Simulation summary

With GGA-PBE, we obtain for HfVNbN3 (Imm2) a formation energy from the elements of -1.35 eV atom⁻¹. With GGA-PBE, we obtain for LiSbSe2 (Cm) a minimum optical phonon frequency ω_min at the Γ point (imaginary modes negative) of 35.05 cm⁻¹. With DFT-LDA, we obtain for GaN (gallium mononitride) (at 10 GPa) a volume of 10.6 Å^3/atom. Measurements on GaN (P63mc) at ambient pressure find a volume of 11.52 Å³/atom (diffraction). With GGA-PBE, we obtain for B20 RuGe (-1% (111) biaxial strain) a unit cell dimension a of 4.866 Å, a D_calc of 10.01 g cm⁻³, a mean distance to the closest neighbouring atom of 2.464 Å, a shortest bond length from Ru to its first coordination sphere of 2.459 Å, a longest Ru–X distance (X = first-shell neighbor) of 3.008 Å and an out-of-plane strain normal to (111) of 0.649 %. Measurements on unstrained RuGe (cubic, P213) find a = 4.85 Å.